{"formula": "NiCo2NbSi2", "sg": "Pmn21, orthorhombic", "xc": "DFT-PBEsol", "computed VBM–CBM gap [eV]": 0.00}
{"formula": "Ge2SiN4", "sg": "P21/m", "case": "+1% uniaxial strain along [001]", "xc": "PBE0@PBE", "computed VBM–CBM gap [eV]": 4.80}
{"formula": "BST50 (BaSrTi2O6)", "sg": "Pm, monoclinic", "case": "+1.5% uniaxial strain along [100]", "xc": "DFT-HSE06", "computed VBM–CBM gap [eV]": 3.50, "experiment": "Ba0.5Sr0.5TiO3 (alloy, Pm-3m): optical gap 3.05 eV (film, spin-coated at 5500 rpm on Si, annealed at 850 C, Tauc plot from reflectance)"}
{"formula": "SnSiC2", "sg": "P63mc", "xc": "DFT-r2SCAN", "computed VBM–CBM gap [eV]": 1.93}
{"formula": "GaInN2", "sg": "Pmn21, orthorhombic", "xc": "PBE0@PBE", "computed VBM–CBM gap [eV]": 1.95, "experiment": "In0.5Ga0.5N (alloy, wurtzite, P63mc): band gap 1.75 eV (film, 295 K, optical absorption)"}
{"formula": "AlSb", "sg": "Cm", "case": "started as P1", "xc": "DFT-HSE06", "computed VBM–CBM gap [eV]": 0.00, "experiment": "AlSb (phase not stated): band gap 1.6 eV (indirect, approximate absorption edge, optical absorption)"}
{"formula": "MgLi7", "sg": "P-6m2, hexagonal", "case": "+2.4% biaxial strain in the (0001) plane, other dimensions held", "xc": "DFT-PBEsol", "computed VBM–CBM gap [eV]": 0.00}
{"formula": "GeIn2Te4", "case": "2D slab, -0.75% biaxial strain in its plane", "xc": "WC", "computed VBM–CBM gap [eV]": 0.00}
{"formula": "HfSi3O8", "sg": "C2, monoclinic", "xc": "HSE06@PBE", "computed VBM–CBM gap [eV]": 6.89}
{"formula": "zinc-blende CdS", "sg": "F-43m", "case": "-1% biaxial strain in the (001) plane", "xc": "r²SCAN+D3(BJ)", "computed VBM–CBM gap [eV]": 1.53, "experiment": "unstrained CdS (sphalerite, F-43m): band gap 2.42 eV (298 K)"}
{"formula": "SnSi3Ge4", "sg": "I-42m, tetragonal", "xc": "DFT-r2SCAN", "computed VBM–CBM gap [eV]": 0.70}
{"formula": "GaScN2", "sg": "P3m1, trigonal", "case": "+3% biaxial strain in the (11-20) plane", "xc": "DFT (LDA)", "computed VBM–CBM gap [eV]": 1.80}
{"formula": "AlBNP", "sg": "P-6m2", "case": "+0.75% biaxial strain in the (0001) plane", "xc": "HSE06@PBE", "computed VBM–CBM gap [eV]": 1.24}
{"formula": "Zn3BeS4", "sg": "P3m1, trigonal", "case": "+2% biaxial strain in the (11-20) plane", "xc": "DFT-r2SCAN", "computed VBM–CBM gap [eV]": 2.91}
{"formula": "10H-zinc sulfide", "case": "-1.5% uniaxial strain along [11-20], other dimensions held", "xc": "DFT-PBEsol", "computed VBM–CBM gap [eV]": 2.11, "experiment": "unstrained ZnS (sphalerite, F-43m): band gap 3.6 eV (at Γ)"}
{"formula": "InScN2", "sg": "R-3m, rhombohedral", "case": "-0.75% uniaxial strain along [0001]", "xc": "PBEsol0", "computed VBM–CBM gap [eV]": 3.78}
{"formula": "PdSn4", "sg": "Ccce", "xc": "vdW-DF", "computed VBM–CBM gap [eV]": 0.00}
{"formula": "ZrSnO3", "sg": "R3m, rhombohedral", "xc": "DFT-HSE06", "computed VBM–CBM gap [eV]": 3.69}
{"formula": "W4S7Te", "sg": "Cm, monoclinic", "case": "+1.6% uniaxial strain along [100], other dimensions held", "xc": "HSE06@PBE", "computed VBM–CBM gap [eV]": 1.33}
{"formula": "Al2Ga2AsP3", "sg": "Fmm2, orthorhombic", "case": "+1% uniaxial strain along [010]", "xc": "DFT-PBE", "computed VBM–CBM gap [eV]": 1.39}
{"formula": "AlAg2Li", "sg": "P4/mmm, tetragonal", "case": "+1.5% biaxial strain in the (001) plane", "xc": "DFT-PBE", "computed VBM–CBM gap [eV]": 0.00}
{"formula": "LiBGeO4", "sg": "I-4, tetragonal", "case": "+1.5% shear strain between [110] and [001]", "xc": "HSE06@PBE", "computed VBM–CBM gap [eV]": 6.43}
{"formula": "GeSi2C2Sn", "sg": "Cm, monoclinic", "xc": "DFT (LDA)", "computed VBM–CBM gap [eV]": 0.00}
{"formula": "Re2MoTi", "sg": "Fm-3m, cubic", "case": "-3% biaxial strain in the (110) plane, other dimensions held", "xc": "DFT-PBEsol", "computed VBM–CBM gap [eV]": 0.00}
{"formula": "Sn2S3Se", "sg": "Imm2, orthorhombic", "case": "-1.2% uniaxial strain along [100]", "xc": "HSE06@PBE", "computed VBM–CBM gap [eV]": 1.34}
{"formula": "Mo2Ti2CN", "sg": "I-4m2, tetragonal", "case": "at 3 GPa", "xc": "DFT-PBE", "computed VBM–CBM gap [eV]": 0.00}
{"formula": "sodium thioarsenate (Na3AsS4)", "sg": "P-421c, tetragonal", "case": "-2.4% biaxial strain in the (100) plane", "xc": "HSE06@PBE", "computed VBM–CBM gap [eV]": 2.43}
{"formula": "NaCl-type strontium sulfide", "xc": "HSE03", "computed VBM–CBM gap [eV]": 3.18, "experiment": "band gap 4.3 eV (rock salt, indirect)"}
{"formula": "ZrSi2", "sg": "Fddd", "case": "on the lattice of TiSi2", "xc": "DFT-PBE", "computed VBM–CBM gap [eV]": 0.00, "experiment": "unstrained ZrSi2 (Cmcm): band gap 0 eV (metallic, no gap)"}
{"formula": "NbBiLi2O6", "sg": "R3, rhombohedral", "xc": "GW (G₀W₀@PBE)", "computed VBM–CBM gap [eV]": 2.67}
{"formula": "AlN", "sg": "Fm-3m", "case": "-1.6% biaxial strain in the (111) plane", "xc": "DFT-PBE", "computed VBM–CBM gap [eV]": 4.78, "experiment": "unstrained AlN (wurtzite, P63mc): band gap 6.28 eV (300 K)"}
{"formula": "GaInHgSe4", "sg": "Aem2, orthorhombic", "xc": "HSE06@PBE", "computed VBM–CBM gap [eV]": 1.07}